DFT results

Na₃YH₂O₂ (R-3m, no. 166) was studied in r2SCAN, where its volume per atom equals 14.1 Å³ per atom.
Within r²SCAN+rVV10, α-quartz-type GaAsO4 (P3121) is found to have a hole effective mass in the heaviest direction of 14.66 m₀, a splitting between the top two valence bands at the VBM of 0.02 eV, a minimum interband spacing to the next-higher band over near-edge electron states of 1.36 eV, a minimum energy spacing between the highest and second-highest valence bands near the band edge of 0.00 eV, an energy separation between the CBM and the opposite-spin conduction band edge of 0.00 eV and a magnitude of the exchange splitting of the valence band edge of 0.00 eV.
HF + HCOOH (T = 250 °C, p = 10000 Pa) was studied in our DFT code (PBE-D3) (remark: the pressure is the additive's, beside 1,000 Pa of HF), where its nitride etch rate via the additive pathway normalized to the total nitride etch rate equals 0.96, its energy of the helper-assisted saddle point on oxide equals 0.03 eV, its decimal logarithm of the rate of nitride etching in nm per minute equals 0.88 and its decimal logarithm of the selectivity in favour of nitride equals 4.30.
Within PBEsol, mixed H/Cl-terminated 3C-SiC(111) (C face, H:Cl = 2:1, ε = +2%) is found to have a grafting reaction energy of 0.289 eV per site.
Within VASP (PBEsol with hybrid band edges), a crystal of GaSb with zinc doping of 10^20.52 per cm³, thermally annealed at 350 °C following 700 °C growth at anion share 0.6 under hydrogen at 10^−3 bar (remark: in holes, at the solubility limit) is found to have a doping limit in cm⁻³ (log10) of 20.36.
The (111) surface of Pa (Fm-3m) was studied in PBE, where its vacuum work function equals 3.29 eV.
Within VASP (PBEsol), 10^20.55 cm⁻³ Nb-doped WS₂ from growth at 1100 °C and anion share 0.78 (remark: in holes, at the solubility limit) is found to have a doping limit in cm⁻³ (log10) of 20.91.
Within r2SCAN, Sm₃ReO₈ (P2₁/c, no. 14) is found to have a volume per atom of 12.8 Å³ per atom. In the lab, it shows a volume of 12.89 Å³/atom (diffraction).
Within HSE (33% exact exchange), Mg-doped (10^16 cm⁻³) cubic GaN alloyed with 30% cubic AlN and grown at 960 °C with an anion share of 1 is found to have an acceptor transition level relative to the VBM of 0.570 eV.
chalcopyrite copper aluminum disulfide (I-42d, no. 122) was studied in HSE06+D3, where its calculated electronic band gap equals 3.14 eV. Measurements on CuAlS2 (I-42d) find a band gap of 3.5 eV (optical absorption and thermoreflectance).
3C-SiC, doped with 10^17.7 cm⁻³ Al, grown at 1725 °C with anion share 0.9 and 10^−1 bar of hydrogen was studied in VASP (PBEsol with hybrid band edges) (remark: hydrogen from H2 or its compound with the anion, whichever gives it the lower chemical potential), where its log10 of the hole concentration in cm⁻³ equals 17.64, its log₁₀ of the charge carried by compensating defects in e per cm³ equals 14.87 and its supersaturation of the dopant equals -1.03 eV.
Pb2HgCdF8 (P4/mmm) was studied in r2SCAN, where its formation enthalpy equals -2.30 eV atom⁻¹.
Within PBE, La2Ru2Ag (I4/mmm) is found to have a net spin moment of 0.00 Bohr magnetons per atom.
the Σ5(310) symmetric tilt grain boundary of Ag doped with Hf was studied in our DFT code (PBE), where its work of separation (WoS) equals 1.47 J/m2, its E_seg of the least bound solute equals -0.253 eV and its grain-boundary expansion e_GB equals 1.06 Å.
Within our DFT code (PBEsol), Si: the Si(001) surface with 3 Si added, structure f9e7a1 is found to have an E − E_initial of 1.12 eV.
Within r2SCAN, SrPa₂Ir₃ (Cmcm, no. 63) is found to have a calculated density of 13.55 g/cm^3, a cohesive energy (E_coh) of 6.76 eV atom⁻¹ and a total density of states (TDOS) at E_F of 0.729 per eV per atom.